Formula; Symmetry; System; Theory; Remark; Highest zone-center phonon frequency [cm-1]; observed
Ir₂PtNiGe₄; Pm, monoclinic; -; SevenNet-0 (machine-learned potential); without LO-TO splitting; 218; -
Se; P3121; +2.4% shear strain between [0001] and [11-20]; PBE+D3(BJ); without LO-TO splitting; 204; unstrained Se (trigonal, P3121): highest zone-centre phonon 233 cm⁻¹ (vibrational spectroscopy)
CuGaI₄; P2/m, monoclinic; -; PET-OMAD-S+D3(BJ) (machine-learned potential); without LO-TO splitting; 182; -
Ga₂AlAs₃; P3m1, trigonal; uniaxially strained by +1% along [112̄0]; GFN1-xTB (tight binding); without LO-TO splitting; 327; -
Sc6GaC2Bi; P4/mmm; -; PET-MAD-S 1.6 (machine-learned potential); without LO-TO splitting; 564; -
InGaAl₂N₄; P4̄2m, tetragonal; pressure: 7.5 GPa; DFT (PBE); without LO-TO splitting; 686; -
β-cobalt aluminide; -; -; rSCAN; without LO-TO splitting; 346; -
HfTa₂; Fd3̄m, cubic; -; MACE-MPA-0 (machine-learned potential); without LO-TO splitting; 129; -
boron subphosphide (B₆P); R3̄m, rhombohedral; pressure: 3 GPa; PET-OMat-S (machine-learned potential); without LO-TO splitting; 1053; -
CsCl-type LaCd; Pm-3m; -; DFT (PBEsol); without LO-TO splitting; 104; -
TaNbP2; Imm2; +1% biaxial strain in the (010) plane; PET-OMat-S (machine-learned potential); without LO-TO splitting; 378; -
Al₄Te₂SeS; P3m1, trigonal; -; PBE+D3(BJ); without LO-TO splitting; 456; -
CrHfCN; R3m, rhombohedral; -; SevenNet-l3i5 (machine-learned potential); "not the ground state; without LO-TO splitting"; 626; -
CsHgSb; P6₃/mmc, hexagonal; -; DFT (PBE); without LO-TO splitting; 110; -
marcasite-type ruthenium diantimonide; -; ε_biax = +2% in the (001) plane; rev-vdW-DF2; without LO-TO splitting; 213; -
Ge₅Si; Imm2, orthorhombic; -; Tersoff (force field); without LO-TO splitting; 427; -
In₂GaPSb₂; I4̄m2, tetragonal; uniaxially strained by +1% along [001]; PET-OMAD-S (machine-learned potential); without LO-TO splitting; 283; -
NbAl₅; P6₃22, hexagonal; -; PET-OMat-S (machine-learned potential); without LO-TO splitting; 346; -
Cs₂AuCuO₂; C2/m, monoclinic; -; SevenNet-0 (machine-learned potential); without LO-TO splitting; 589; -
calcium fluoride (CaF₂); Fm3̄m, cubic; -; DFT (r2SCAN); without LO-TO splitting; 331; highest zone-centre phonon 323 cm⁻¹ (fluorite, single crystal, 300 K, Raman spectroscopy)
SnO; -; sheet, +4.8% uniaxial strain along a shortest lattice vector; PET-OMAD-S (machine-learned potential); without LO-TO splitting; 472; -
PbLaAlO₄; I4mm, tetragonal; -; DFT (r2SCAN); without LO-TO splitting; 638; -
cubic barium zirconate; Pm3̄m, cubic; pressure: 6 GPa; DFT (PBE); without LO-TO splitting; 516; BaZrO3 (cubic perovskite, Pm-3m) at ambient pressure: highest zone-centre phonon 516 cm⁻¹ (single crystal, infrared reflectivity with Kramers-Kronig analysis)
HZO (HfZrO₄); C2/m, monoclinic; -; DFT (PBEsol); without LO-TO splitting; 768; -
Ta₂CS; R3̄m, rhombohedral; ε_biax = -3.6% in the (101̄0) plane; PET-OMAD-S (machine-learned potential); without LO-TO splitting; 715; -
cubic strontium titanate; Pm3̄m, cubic; pressure: 8 GPa; PET-MAD-S 1.6 (machine-learned potential); without LO-TO splitting; 568; SrTiO3 (cubic perovskite, Pm-3m) at ambient pressure: highest zone-centre phonon 546 cm⁻¹ (earlier experimental reports)
VWMo2Si8; I-4m2; -; PET-OMAD-S (machine-learned potential); without LO-TO splitting; 414; -
Cs₂HgF₄; I4/mmm, tetragonal; -; DFT (LDA); without LO-TO splitting; 379; -
ZrTi3Se8; P-4m2; -; GFN1-xTB (tight binding); without LO-TO splitting; 332; -
Zr₂W₂C₃; R3m, rhombohedral; -; PET-OMat-S (machine-learned potential); without LO-TO splitting; 649; -
Ca₂Sc₂O₅; Ima2, orthorhombic; -; SevenNet-0 (machine-learned potential); without LO-TO splitting; 709; -
CdI2-type palladium ditelluride; -; pressure: 3 GPa; DFT (PBEsol); without LO-TO splitting; 191; -